- hexagonal ThRu3B2 [P6/mmm]: PET-MAD-S 1.6 (machine-learned potential) volume per atom 13.5 Å^3/atom; vs measured: volume = 13.54 Å³/atom (diffraction)